Computed values

1. orthorhombic I in Cmce: BLYP (remark: it relaxed far from the starting structure) electronic dielectric constant 4.52
2. double perovskite Ba2MgWO6 in Fm-3m: LDA electronic dielectric constant 4.64
3. cubic NaClO3: RPBE electronic dielectric constant 2.19; vs measured: electronic permittivity 2.26 (square of refractive index, labelled sodium D line)
4. calcite CaCO3: r2SCAN electronic dielectric constant 2.63; vs measured: electronic permittivity 2.683 (calcite, in the basal plane, extrapolated from visible refractive index, refractive index dispersion)
5. Ca2AlTaO6 in P21/c: PBE+D3 electronic dielectric constant 4.30
6. spinel CdCr2O4, at the r2SCAN+U geometry: HSE06 (remark: on the structure from r²SCAN+U) electronic dielectric constant 4.46; vs measured: electronic permittivity 4.6 (cubic spinel, single crystal, infrared reflectivity fit)
7. rhombohedral Bi2Te3 in R-3m, on the r2SCAN+rVV10 structure: HSE06 (remark: on the structure from r²SCAN+rVV10) electronic dielectric constant 22.9; vs measured: electronic permittivity 85 (single crystal, in the basal plane, infrared optics)
8. alpha-CsCl in Pm-3m: LDA electronic dielectric constant 3.16; vs measured: electronic permittivity 2.6 (square of refractive index)
9. KIO4 in No. 88: r2SCAN electronic dielectric constant 2.63
10. Bi2O2Se in No. 139: RPBE electronic dielectric constant 12.5; vs measured: electronic permittivity 13.3 (single crystal, in the basal plane, infrared reflectivity fit)
11. chalcostibite CuSbS2 in Pnma: PBEsol electronic dielectric constant 15.5
12. thortveitite-type Mn2P2O7: BLYP electronic dielectric constant 3.39
13. cubic perovskite RbMnF3, geometry: r2SCAN-rVV10: HSE06 (remark: on the structure from r²SCAN+rVV10) electronic dielectric constant 2.28; vs measured: electronic permittivity 2.1 (300 K, infrared reflectivity)
14. dolomite CaMg(CO3)2: PBE0 electronic dielectric constant 2.57
15. paraelectric SbSI: r2SCAN+rVV10 electronic dielectric constant 9.09; vs measured: SbSI (phase not stated): electronic permittivity 10 (along c, 295 K)
16. rock-salt RbF: PBE electronic dielectric constant 2.06; vs measured: electronic permittivity 1.9 (table mostly at 300 K)
17. monoclinic GaTe in No. 12, r2SCAN-D4 optimized structure: r2SCAN electronic dielectric constant 8.48; vs measured: electronic permittivity 6.2
18. Ba2TbNbO6 in No. 87: PBE0 electronic dielectric constant 4.20
19. β-CdP2 in P43212: HSEsol electronic dielectric constant 8.34; vs measured: CdP2 (tetragonal): electronic permittivity 7.7 (single crystal, along c, 300 K, infrared reflectivity oscillator fit)
20. BeTe in No. 216: revPBE+D3 electronic dielectric constant 7.51; vs measured: electronic permittivity 6.9
21. Pb5(PO4)3Cl in No. 176, r2SCAN-D4 optimized structure: r2SCAN electronic dielectric constant 4.12
22. CdTe, geometry: r2SCAN-rVV10: r2SCAN with spin-orbit coupling (remark: by independent particles and with the shift to HSE06's gap) electronic dielectric constant 7.23; vs measured: electronic permittivity 7.2 (cubic)
23. Ba2YTaO6 in Fm-3m: BLYP electronic dielectric constant 4.47
24. RbCoF3 in Pm-3m: revPBE electronic dielectric constant 2.93; vs measured: electronic permittivity 2.18 (infrared reflectivity fit)
25. orthorhombic CuGeO3 in No. 51, geometry: r2SCAN-rVV10: r2SCAN+rVV10 with independent particles and r2SCAN+rVV10's gap electronic dielectric constant 4.26; vs measured: electronic permittivity 3.5 (along x, axis labelled x in source)
26. CaGa2O4 in No. 33: RPBE electronic dielectric constant 3.48
27. 2H-SnS2 in No. 164: LDA electronic dielectric constant 8.92; vs measured: electronic permittivity 5.7 (along c)
28. celestite (SrSO4): r2SCANh electronic dielectric constant 2.62
29. rock-salt PbS, geometry: r2SCAN-rVV10: HSE06 (remark: on the structure from r²SCAN+rVV10) electronic dielectric constant 13.4; vs measured: electronic permittivity 17.2 (298 K)
30. gadolinium orthoferrite (GdFeO3): PBE+D3 electronic dielectric constant 12.1
31. tetragonal CaWO4: r2SCANh electronic dielectric constant 3.47; vs measured: electronic permittivity 3.75 (scheelite, along c)
32. livingstonite HgSb4S8: PBE electronic dielectric constant 10.4; vs measured: electronic permittivity 7 (livingstonite, 295 K)